Computed values

Crystal	Symmetry	Case	Theory	Result	lab value
TcVBr₂Cl₄	C2, monoclinic	-	r2SCAN+U+rVV10	volume 24.4 Å^3/atom	-
WSr₃O₆	Fm3̄m, cubic	-	HSE06	magnetic moment 0.00 μB per atom	-
CrBe₂Cl₆	C2/m, monoclinic	-	r2SCAN+rVV10	largest site-resolved magnetic moment 3.40 μ_B; saturation magnetization 0.00 T; energy gain of the FM state over the most stable alternative spin configuration -1.4 meV per magnetic atom	-
Li₄TeO₅	I4/m, tetragonal	-	r2SCANh	computed smallest direct gap 4.86 eV; density 4.31 g/cm3; signed distance to the hull of all other phases (positive above) 21 meV atom⁻¹	-
Sn₄RuMo	P4/nbm, tetragonal	-	r²SCAN	heat of formation 0.06 eV/atom	-
double perovskite TaAlSr₂O₆	-	-	r²SCAN	compression modulus 188 GPa	-
KZn2PS	I4mm	gap: G0W0, wavelength: 589, thickness: 500	G0W0@r2SCAN	computed G0W0 band gap used for the scissor correction of the spectrum 3.15 eV	-
ZnYPO	R3̄m, rhombohedral	-	r2SCAN+rVV10	magnetic moment 0.00 μB per atom	-
Ge₂VO₆	Pmn2₁, orthorhombic	-	r2SCAN+U	largest site-resolved magnetic moment 0.75 μ_B; saturation magnetization 0.00 T; energy gain of the FM state over the most stable alternative spin configuration -10 meV per magnetic atom	-
Nb₃TaS₂	P4mm, tetragonal	-	r2SCAN+rVV10	volume 17.0 Å^3/atom	-
PdSn2	Cmce	-	r²SCAN	heat of formation -0.33 eV/atom	PdSn2 (I41/acd): formation enthalpy = -150 kJ/mol (at 300 K, by direct drop calorimetry)
skutterudite Ru₄BaSb₁₂	-	no spin	r²SCAN	heat of formation -0.39 eV/atom	-